First-principles data

Si incorporated on the Ge sublattice (Si(Ge)) in LaIr₂Ge (I4₁/amd, no. 141) (12.5% Si) was studied in r2SCAN, where its density of states within about 0.4 eV of the Fermi level equals 0.373 states/eV per atom.

As incorporated on the Ge sublattice (As(Ge)) in CuTiGe (Pnma, no. 62) (12.5% As) was studied in LDA, where its density of states within about 0.4 eV of the Fermi level equals 0.655 states/eV per atom.

Within r2SCAN+SOC, Cu incorporated on the Au sublattice (Cu(Au)) in Mg₂YAu₂ (I4/mmm, no. 139) (1 in 10) is found to have a density of states within about 0.4 eV of the Fermi level of 0.507 states/eV per atom.

La₃Ni₃Au₃Sn₅Sb (P2, no. 3) (far pair) was studied in r2SCAN, where its density of states within about 0.4 eV of the Fermi level equals 0.398 states/eV per atom.

Ge incorporated on the Ga sublattice (Ge(Ga)) in Pt₃GaO₈ (R3̄m, no. 166) (1 in 4) was studied in r2SCAN+D3(BJ), where its density of states within about 0.4 eV of the Fermi level equals 0.555 states/eV per atom.

Vanadium incorporated on the Cr sublattice in CrRh₃ (Pm3̄m, no. 221) (1 in 8) was studied in r2SCAN, where its density of states within about 0.4 eV of the Fermi level equals 0.964 states/eV per atom, its spin polarisation near the Fermi level equals 23.57 %, its net spin moment of the cell equals 13 μB and its largest spin moment on one atom equals 2.959 μB.

Neutral H at an interstitial site (Hᵢ) in ZrTi₂N₃ (P3̄m1, no. 164) (48-atom cell) was studied in r2SCAN+rVV10, where its density of states within about 0.4 eV of the Fermi level equals 0.373 states/eV per atom.

The neutral C vacancy (V(C)) (site 2 of 3) in Si₃C₂Ge (C222, no. 21) (24-atom cell) was studied in PBEsol, where its density of states within about 0.4 eV of the Fermi level equals 0.114 states/eV per atom.

Within PBEsol, Ca2Mg3Ir (P63/mmc) is found to have a density of states within about 0.4 eV of the Fermi level of 0.584 states/eV per atom.

Within mBEEF, Nb substituting for Hf (12-fold site) in Hf6GeAs2 (P31m) (1 in 18) is found to have a density of states within about 0.4 eV of the Fermi level of 0.539 states/eV per atom.

In substituting for Pd in SrMgPdGe2 (I-4m2) (1 in 5) was studied in PBEsol, where its density of states within about 0.4 eV of the Fermi level equals 0.276 states/eV per atom.

Ga incorporated on the Ni sublattice (Ga(Ni)) in PdNiGe (P4/nmm, no. 129) (1 in 8) was studied in HSE06, where its density of states within about 0.4 eV of the Fermi level equals 0.313 states/eV per atom.

FeAuSb₄ (P2₁/c, no. 14) was studied in OFR2, where its density of states within about 0.4 eV of the Fermi level equals 0.564 states/eV per atom.

A neutral W vacancy (site 5 of 5) in W5CrN6 (P3m1) (48-atom cell) was studied in PBEsol, where its density of states within about 0.4 eV of the Fermi level equals 0.604 states/eV per atom, its spin polarisation near the Fermi level equals 6.20 % and its largest spin moment on one atom equals 1.346 μB.

Within HISS, LaFeIn₅ (P4/mmm, no. 123) (remark: not the ground state; doubtful: the cells may be in different spin or electronic states, so their differences needn't come from the stated change) is found to have a density of states within about 0.4 eV of the Fermi level of 0.426 states/eV per atom, a spin polarisation near the Fermi level of -13.48 % and a largest spin moment on one atom of 3.213 μB.

Bi₆Te₃S₅ (Cm, no. 8) was studied in r2SCAN+rVV10, where its density of states within about 0.4 eV of the Fermi level equals 0.242 states/eV per atom.

Vanadium incorporated on the W sublattice in WSi₄C₅ (R3m, no. 160) (1 in 4) was studied in HSEsol, where its density of states within about 0.4 eV of the Fermi level equals 0.147 states/eV per atom.

Within HISS, Li incorporated on the Ag sublattice (Li(Ag)) in LaAu₁₀Ag₂ (P1̄, no. 2) (1 in 4) is found to have a density of states within about 0.4 eV of the Fermi level of 0.238 states/eV per atom.

ScTi2Pt9 (P4/mmm) was studied in PBEsol, where its density of states within about 0.4 eV of the Fermi level equals 0.399 states/eV per atom.

Within r2SCAN, BaSrPt₂In₄ (P1̄, no. 2) is found to have a density of states within about 0.4 eV of the Fermi level of 0.394 states/eV per atom.

trirutile WV₂O₆ was studied in HSE06, where its density of states within about 0.4 eV of the Fermi level equals 0.000 states/eV per atom and its largest spin moment on one atom equals 1.649 μB. Measurements on it find an ordered moment of 0.9 μB (for V, neutron powder diffraction).

TaSnSe₄ (C2/m, no. 12) was studied in HISS, where its density of states within about 0.4 eV of the Fermi level equals 0.266 states/eV per atom.

Within LDA, the neutral Ta vacancy (V(Ta)) (next to 7 Al, 5 Cu and 4 Ta) in Ta₃WCu₄Al₄ (Cm, no. 8) (36-atom cell) is found to have a density of states within about 0.4 eV of the Fermi level of 0.475 states/eV per atom.

Ti substituting for Hf (site 3 of 5) in Hf5ZrC3N3 (P3m1) (1 in 15) was studied in HSE06, where its density of states within about 0.4 eV of the Fermi level equals 0.184 states/eV per atom.